DFT results

Formula, Space group, Case, experiment, Functional, Remark, Result
SbSe2, "C2/m, #12", -, -, PET-OMat-S+D3(BJ) (machine-learned potential), -, formation energy per atom -0.22 eV atom⁻¹
Sr2TiTaO6, "Fm-3m, #225", "point defect Ti_Ta[0], 40-atom supercell", -, optB86b-vdW, -, density of states N(E) averaged over approximately EF ± 0.4 eV 0.196 states/eV per atom
MgRh4Zn2In, "P4/mmm, #123", "point defect Cd_Mg, 1-in-4 replacement", -, PBEsol, -, density of states N(E) averaged over approximately EF ± 0.4 eV 0.572 states/eV per atom
MgScZr, -, "(100) film, about 8 Å thick", -, r2SCAN, -, density of states N(E) averaged over approximately EF ± 0.2 eV 0.926 states/eV per atom
3R β-CuCNS, -, "point defect Al_Cu, 1-in-8 replacement", -, HSE06, -, avg. dopant–NN distance 1.858 Å; ΔV/V (per-atom volumes) -3.184 %
Fe3Co4Pt2Ni, "P4mm, #99", "point defect Va_Ni[0], 40-atom supercell", -, r2SCAN, doubtful: the result may have an error that comes from the set-up or the analysis, average outward relaxation of the first-neighbor shell around the defect -0.046 Å
HfVZrCrN4, "Pmm2, #25", -, -, HISS, doubtful: the cell and its end members may not have kept one structure, enthalpy of mixing ΔH_mix from the Pmmm end members Hf2ZrCrN4 and V2ZrCrN4 -49.14 meV atom⁻¹
EuZn2Sn2, "P4/nmm, #129", "(100) surface plane, 6.8 Å thick film", -, HSE06, doubtful: it includes the strain energy of another functional's geometry, γ_surf 0.62 J m⁻²
MgHf4Zr5, "P4/mmm, #123", "point defect Va_Hf[0] (site 2 of 2), 40 atoms per supercell, pure elements as reference", -, PBEsol, -, formation enthalpy 2.08 eV
Fe3Ir8, "C2/m, #12", "(100) surface plane, 8.1 Å thick film", -, HSE06, doubtful: it includes the strain energy of another functional's geometry, γ_surf 3.19 J m⁻²
EuCrO4, "I41/amd, #141", -, -, r2SCAN, -, maximum site-projected spin moment 6.418 μB
WMo2Ge3Si3, "Cm, #8", "vanadium at the Mo position (next to 6 Ge and 4 Si), 1-in-6 replacement", -, PBEsol, -, density of states N(E) averaged over approximately EF ± 0.4 eV 0.239 states/eV per atom
chalcopyrite CuInSe2, "I-42d, #122", "point defect Ni_Cu, dopant: Ni, 25%", -, r2SCAN, -, total magnetic moment per cell 1.042 μB; maximum site-projected spin moment 0.904 μB
Hf2Co3Al, "P63/mmc, #194", "(10-10) surface plane, 13.0 Å thick film", -, r2SCAN, "doubtful: the cells may be in different spin or electronic states, so their differences needn't come from the stated change", density of states N(E) averaged over approximately EF ± 0.2 eV 0.892 states/eV per atom
TaIrSi, "Pnma, #62", "vanadium at the Ta position, 1-in-8 replacement", -, TM, -, density of states N(E) averaged over approximately EF ± 0.4 eV 0.369 states/eV per atom
Hf4MoGe3, "C2/c, #15", "point defect Zn_Ge (next to 2 Ge and 8 Hf), 1-in-12 replacement", -, HISS, -, density of states N(E) averaged over approximately EF ± 0.4 eV 0.416 states/eV per atom
Cd3Zn2Se2Te3, "R3m, #160", "(11-20) surface plane, 8.7 Å thick film", -, PBEsol, -, CBM depth below vacuum 3.97 eV
Y2ScCu3, "P4/mmm, #123", -, -, MACE-MPA-0 (machine-learned potential), -, "second-order elastic constant C44 40.68 GPa; ν (Hill average) 0.279; speed of sound (longitudinal, polycrystalline) 4.601 km/s; aggregate shear-wave velocity VS 2.546 km/s; Debye characteristic temperature from elastic data 311.1 K"
MnPt3Sb8, R-3, "(0001) surface, 3.7 Å film", -, MACE-MPA-0 (machine-learned potential), not the ground state, γ_surf 0.49 J m⁻²
Li2MgRuO4, "P2/m, #10", "point defect Li_Ru[0], 32 atoms per supercell, pure elements as reference", -, PET-OMat-S (machine-learned potential), -, formation enthalpy -1.36 eV
ScCd3InO6, "R3m, #160", "point defect Au_Cd (site 2 of 3), 1-in-12 replacement", -, r2SCAN+rVV10, -, total magnetic moment per cell 1 μB; maximum site-projected spin moment 0.259 μB
NpCuPO, "P4/nmm, #129", -, "a = 3.773, c = 8.189 Å (100 K, diffraction)", PBEsol, -, cell parameter a 3.718 Å; unit-cell edge length c 8.058 Å
Cd6SSe3Te2, Pm, "neutral Se-on-Te antisite (site 1 of 2), 24-atom cell", -, r2SCAN, -, average outward relaxation of the first-neighbor shell around the defect -0.122 Å; maximum host-atom displacement Δr_max 0.137 Å
SnBiSbTe4, -, 2D sheet, -, SG4, -, ionization energy 4.75 eV
Ca6Pd5Ag, Cmmm, "(010) surface, 14.9 Å film", -, LDA, -, computed energy gap 0.00 eV
Zr3GaSe, "Cmcm, #63", -, -, HSE06, -, computed energy gap 0.00 eV
HfZrMoZn, "F-43m, #216", "(110) surface plane, 4.7 Å thick film", -, v2-sregTM, -, E_vac − EF 4.17 eV
ordered Hg0.4Zn0.6S, "Imm2, #44", "(100) surface plane, 7.8 Å thick film", -, HISS+SOC, doubtful: it includes the strain energy of another functional's geometry, γ_surf 0.36 J m⁻²
TiMn2Co6As6, "R-3, #148", -, -, SevenNet-l3i5 (machine-learned potential), -, volume 14.6 Å³ per atom
Hf4ZrS5Se5, "Cm, #8", "point defect As_Se (site 5 of 5), 1-in-10 replacement", -, r2SCAN+D3(BJ), -, cell parameter a 13.61 Å; cell parameter along the b axis 3.673 Å; unit-cell edge length c 14.20 Å; mean dopant–neighbour distance over the 3 closest atoms 2.686 Å; ΔV/V (per-atom volumes) -0.961 %
Hf6FeSe2, "P31m, #157", -, -, PBEsol+DMFT, -, largest paramagnetic-state d-shell local moment at long times 0.223 μB; largest unscreened (instantaneous) d-shell local moment 1.739 μB
LiH2SeI, "Pmma, #51", "point defect Va_H[0], 40 atoms per supercell, pure elements as reference", -, TM, doubtful: it includes the strain energy of another functional's geometry, formation enthalpy 0.98 eV